First-principles data

HfNbC2 [P4/mmm] / r²SCAN / ΘD (elastic) 654.6 K
Ca4PBiO [I4mm] / MACE-MPA-0 (machine-learned potential) / elastic stiffness coefficient c44 31.05 GPa
NiTi2 [Fm-3m] / GGA-PBEsol / DOS within ~0.2 eV of EF 1.793 states/eV per atom
L12 MnNi3 / DFT-LDA / magnetic moment per atom 1.10 μB/atom [expt.: saturation moment per atom = 1.1 μB (Cu3Au(L1_2) type, ordered, extrapolated to 0 K, highest reported value)]
SnSb2S2Te2, freestanding sheet, biaxially strained in plane by +4% / revPBE / energy difference ΔE with respect to the unstrained lattice 18.78 meV atom⁻¹ / mean in-plane 2D stress (positive = tensile) 3.416 N/m
WMoSe4 [P-6m2] / PBE0 / calculated E_gap 2.08 eV [expt.: Mo0.5W0.5Se2 (monolayer, P63/mmc): optical gap = 1.63 eV (monolayer, 12 K, photoluminescence)]
TiSi2O6 [C2] / GGA-PBEsol / calculated smallest direct gap 4.197 eV
In2Ga2SbAs3 [Pm] / PET-OMat-S (machine-learned potential) / incompressibility 49 GPa
AgCu2Al3 [Fmm2] / WC / DOS within ~0.2 eV of EF 0.304 states/eV per atom
SnS [Pnma], -2.4% biaxial strain in the (010) plane / SevenNet-0 (machine-learned potential) / volume 24.9 Å³/atom [expt.: unstrained SnS (Pnma): volume = 24.31 Å³/atom (diffraction)]
Fe3Cu3Se4 [Cm] / GGA-PBE / magnetic moment per atom 0.63 μB/atom
tin [Fd-3m], at a pressure of 8 GPa / GGA-PBE / incompressibility 68 GPa [expt.: Sn (α (diamond cubic), Fd-3m) at ambient pressure: bulk modulus = 42.6 GPa]